[r2SCAN meta-GGA] HfCoNiPt (Pmmm, no. 47): C_abs/V of a small sphere in water (400–700 nm) = 7.8 μm²/μm³, C_abs/V of a small sphere in water (700–1350 nm) = 2.5 μm²/μm³
[r2SCAN meta-GGA] LiAcCrH6 (P-6m2, no. 187): atomic volume = 10 Å3/atom
[r2SCAN meta-GGA] AgS2 (Pa-3, no. 205): ΔHf = -0.1 eV per atom
[r²SCAN+rVV10] C4H16In2N2Sb2Se7 (C2/c, no. 15): atomic volume = 16 Å3/atom [measured: volume 15.86 Å³/atom (296 K, diffraction)]
[r2SCAN meta-GGA] Sc4NiIrCu2 (R-3m, no. 166): interband contribution to ε2 at 3 eV = 7.6, interband contribution to ε2 at 5 eV = 9.9
[r2SCAN meta-GGA] YNi2AsN (Cmcm, no. 63): Bader partial charge averaged over Y sites = 1.91 e, Bader partial charge averaged over Ni sites = 0.15 e, Bader partial charge averaged over As sites = -0.54 e, Bader partial charge averaged over N sites = -1.66 e
[r2SCAN meta-GGA] ZrTa6Sn6 (P6/mmm, no. 191): intensity reflection coefficient at 450 nm = 48 %, intensity reflection coefficient at 550 nm = 51 %, intensity reflection coefficient at 633 nm = 53 %, intensity reflection coefficient at 650 nm = 54 %
[r²SCAN+rVV10] KNaMnSe3 (P-1): absolute value of the nuclear quadrupole coupling constant of sodium = 1.57 MHz, Na NQR frequency ν_NQR (highest line) = 0.870 MHz, electric field gradient Vzz at Mn = 1.77 ×10²¹ V/m², ηQ(Mn) = 0.53, absolute value of the nuclear quadrupole coupling constant of manganese = 14.1 MHz, Mn NQR frequency ν_NQR (highest line) = 4.04 MHz